DFT results

NiVO2 (P21/m) (double counting: following, bands: r2scan, kelvin: 600) was studied in r2SCAN+DMFT at 600 K, paramagnetic, with an assumed rate for phonons, where its dc resistivity ρ at T = 600 K (DMFT) equals 235 μΩ·cm.
Rb3Ca2Mo2O8(AsO4) (C2/c) was studied in r²SCAN, where its crystal density equals 3.77 g cm⁻³, its E_compound − E_competing phases equals 13 meV atom⁻¹ and its cohesive energy Ec equals 5.14 eV/atom.
Within r²SCAN, Be₆GeO₈ (P4̄2m) is found to have an incompressibility of 188 GPa.
Within r²SCAN, Sn₂Au₂Sr (P4/nmm) is found to have a crystal density of 9.47 g cm⁻³, an E_compound − E_competing phases of -28 meV atom⁻¹, a cohesive energy Ec of 3.58 eV/atom and a D(EF) of 0.37 per eV per atom.
Within r²SCAN, Na2Li2B2O5 (Cmcm) is found to have a crystal density of 2.46 g cm⁻³, an E_compound − E_competing phases of -16 meV atom⁻¹ and a cohesive energy Ec of 5.29 eV/atom.
Within PBEsol, Be₄CuSc (Cmmm) is found to have a net spin moment of 0.00 μ_B/atom.
Al₃Ga₄TlI₁₆ (P1) was studied in HSE06, where its calculated minimum direct band gap equals 3.36 eV.
Within r2SCAN+rVV10, Sn₂SbAs₃ (110) (I4/mmm) is found to have a γ_surf of 0.54 J/m².
Within r2SCAN+rVV10, Au₈CdHg₃O₁₆ (P4̄) is found to have an enthalpy of formation of -0.41 eV/atom.
Within PBEsol, SnZnNiSc (F4̄3m) is found to have a G-modulus of 33 GPa and a modulus of elasticity in tension of 89 GPa.
Within r²SCAN, TcReB₄ (011) (Pmma) is found to have a work function Φ of 4.64 eV.
RePbSrLiO₆ (R3) was studied in r²SCAN, where its volume equals 12.4 Å3/atom.
SnCu₃ (P6₃/mmc) was studied in r2SCAN+rVV10, where its incompressibility equals 132 GPa. Experimentally, SnCu3 (Pmmn) has a bulk modulus of 113.8 GPa (ultrasonic pulse-echo).
Within HSE06, thiospinel manganese thiochromite is found to have a calculated E_gap of 2.20 eV.
Within r²SCAN, Au₉RhHo₅ (I4mm) is found to have an incompressibility of 116 GPa.
Within r2SCAN+rVV10, Ba4PtP2 (I-42d) is found to have a calculated E_gap of 0.83 eV.
briartite (FeCu₂GeS₄) was studied in r2SCAN+U, where its G-modulus equals 33 GPa and its modulus of elasticity in tension equals 88 GPa.
Within r²SCAN, germanium(IV) sulfide (I4̄2d) is found to have a BTE-calculated LTC along the a axis at 300 K using r2SCAN of 6.57 W/mK, a phonon thermal conductivity along b at 300 K from r²SCAN Boltzmann transport calculations of 6.57 W/mK, a c-axis lattice thermal conductivity at 300 K from the Boltzmann transport equation with r2SCAN of 8.96 W/mK, a κ-weighted median phonon MFP (r2SCAN, BTE, 300 K) of 37.4 nm, a directionally averaged lattice thermal conductivity κl at 300 K for a monoisotopic composition (Peierls–Boltzmann equation, r2SCAN) of 7.58 W/mK and a four-phonon contribution to the total scattering rate of heat-carrying phonons at 300 K (BTE, r2SCAN) of 13.3 %.
silicon monosulfide (Cmc2₁) was studied in strained cells' levels (r2SCAN, without spin-orbit coupling), where its valence-band deformation potential equals 1.7 eV.
Cu₃Li₃As₂S₈ (P4̄) was studied in r²SCAN, where its enthalpy of formation equals -0.61 eV/atom.
Within r²SCAN, Sn₂Sr (P3̄m1) is found to have a crystal density of 5.43 g cm⁻³, an E_compound − E_competing phases of 12 meV atom⁻¹, a cohesive energy Ec of 3.36 eV/atom and a D(EF) of 0.09 per eV per atom.
Within r²SCAN, Pd₃S (Cmcm) is found to have a λep⟨(ħω)²⟩ of 72 meV² and an Allen-Dynes logarithmic average frequency ωln (r2SCAN, any SOC correction included) of 12.6 meV.
Within HSE06+D3, cinnabar cadmium telluride is found to have a calculated E_gap of 1.06 eV. Measurements on CdTe (cubic, F-43m) find a band gap of 1.45 eV.
Within r2SCAN+rVV10, zinc-blende MgSe (F-43m) is found to have a lattice contribution to the thermal conductivity at 300 K, maximized over direction (Boltzmann equation, r2SCAN functional) of 25.40 W/mK.